First-principles data

According to r2SCAN, Pt$_{5}$Fe$_{4}$ (I4/mmm) has a theoretical band gap of 0.00 eV.
According to DD-r2SCANH, PrKTe$_{4}$ (P4/nbm) (remark: 4f levels left out) has a theoretical band gap of 1.01 eV.
According to r2SCAN+D4, SiSe (Pnma) has a theoretical band gap of 0.21 eV.
According to r2SCANh, HoKO$_{2}$ (R$\bar{3}$m) (remark: 4f levels left out) has a theoretical band gap of 5.37 eV.
In experiments on RhNaO2 (R-3m), the band gap is 1.8 eV (298 K, UV-vis diffuse reflectance). At the r2SCAN+rVV10 level, RhNaO$_{2}$ (P6$_{3}$/mmc) shows a theoretical band gap of 1.56 eV.
According to HSE06, Sm2Mn2O7 (Fd-3m) (remark: 4f levels left out) has a theoretical band gap of 2.45 eV.
According to HSE06, Sn$_{3}$SrS$_{4}$ (Pm) has a theoretical band gap of 1.14 eV.
According to HSE06, Ti2(PO4)2(SO4) (Pc) has a theoretical band gap of 4.57 eV.